DFT results

W2GaC (R3m); HISS; volume: 12.9 Å³ per atom
AsB2N (P-4m2, tetragonal), (001) in-plane biaxial strain of +1%; r2SCAN+D3(BJ)-ATM; volume: 9.6 Å³ per atom
CaS2Sn (P4/mmm, tetragonal); OFR2; volume: 23.2 Å³ per atom
Al6AsP5 (P-4m2, tetragonal), -1.6% [001] uniaxial strain; GFN1-xTB (tight binding); volume: 21.4 Å³ per atom
AlGa2N3Zr6 (C2/m, monoclinic); HSEsol; volume: 15.7 Å³ per atom
PbS (P21/m, monoclinic), at 6 GPa; optB86b-vdW; volume: 25.1 Å³ per atom; vs experiment: PbS (Fm-3m) at ambient pressure: volume 26.15 Å³/atom (diffraction)
chalcopyrite AlCuS2; r2SCAN meta-GGA; volume: 18.3 Å³ per atom; vs experiment: volume 18.38 Å³/atom (diffraction)
dolomite-type C2MgO6Sr; OFR2; volume: 11.4 Å³ per atom